Y2GaAlN4 (Imma) (Imma order with 62% unlike pairs) was studied in TPSS, where its computed band gap equals 0.0 eV.
Within DFT-PBE, orthorhombic ScAgTl4H8 (#65) is found to have a computed band gap of 0.0 eV.
tetragonal SnZrBa2O6 (#87) (at the lattice parameters of Sr2ZrSnO6) was studied in DFT-PBEsol, where its computed band gap equals 4.7 eV. Measurements on unstrained BaZr0.5Sn0.5O3 (alloy, Pm-3m) find a band gap of 4.2 eV (UV-vis diffuse reflectance at room temperature).
Within rev-vdW-DF2, HfNbO4 (P-4m2) is found to have a computed band gap of 0.0 eV.
cubic ZnF2 (zinc(II) fluoride) (#225) (external pressure of 2.5 GPa) was studied in DFT-PBE, where its computed band gap equals 3.6 eV. Measurements on ZnF2 (P42/mnm) at ambient pressure find a band gap of 7.0 eV.
HgCdTe2 (P-4m2) was studied in rev-vdW-DF2, where its computed band gap equals 0.0 eV.
Within GW (G0W0 from PBE), orthorhombic InTaO4 (indium orthotantalate) (#65) is found to have a computed band gap of 3.8 eV.
Within DFT-r2SCAN, cubic CsSnBr3 (Pm-3m) (-1% biaxial strain in the (110) plane) is found to have a computed band gap of 0.6 eV.
6H-SiC (P63mc) was studied in GW (G0W0 from PBEsol), where its computed band gap equals 2.9 eV. Measurements on SiC (P63mc) find a band gap of 2.9 eV (6H, 300 K, indirect).
A sheet of PbSnO2 (+0.8% biaxial strain in its plane) was studied in DFT (LDA), where its computed band gap equals 2.3 eV.
orthorhombic ZnHg2PbTe4 (#25) (+0.5% (001) biaxial strain) was studied in DFT-HSE06, where its computed band gap equals 0.7 eV.
trigonal SrHfS3 (strontium hafnium sulfide) (#156) was studied in DFT-HSE06, where its computed band gap equals 2.2 eV.
trigonal W2NbCN2 (#156) (external pressure of 4 GPa) was studied in LAK, where its computed band gap equals 0.0 eV.
Within DFT-PBEsol, PbSbAsO6 (P-31c) (+2.4% biaxial strain in the (0001) plane) is found to have a computed band gap of 1.5 eV.
Within HSE06@PBE, tetragonal LaSi2TaO8 (#82) is found to have a computed band gap of 4.9 eV.
Within DFT-PBE, tetragonal Hf3GeO8 (#115) is found to have a computed band gap of 1.2 eV.
Within DFT-PBEsol, trigonal Ga3InAl2N3P3 (#157) is found to have a computed band gap of 0.0 eV.
Within GW (G0W0 from PBE), Ba2TiSnO6 (Fm-3m) is found to have a computed band gap of 4.2 eV.
monoclinic GaIn5As6 (#8) was studied in RPBE, where its computed band gap equals 0.0 eV.
δ-CuTi was studied in SCAN, where its computed band gap equals 0.0 eV.
Within HSE06@PBE, rhombohedral Pb2SSe (#166) is found to have a computed band gap of 0.8 eV. As measured, PbS0.5Se0.5 (alloy, Fm-3m) has a band gap of 0.33 eV (300 K).
orthorhombic SnO2 (tin(IV) oxide) (#70) was studied in HSE06@PBE, where its computed band gap equals 3.8 eV. Experiment gives SnO2 (P42/mnm) a band gap of 3.7 eV (n-type).
A nanosheet of In2BiSbTe6 (uniaxial strain of +2% parallel to the shortest primitive vector) was studied in HSEsol (remark: doubtful: the step to a band edge, which was taken from another method's bands, may not hold here), where its computed band gap equals 0.3 eV.
Within optB88-vdW, orthorhombic TiZrSi2 (#59) is found to have a computed band gap of 0.0 eV.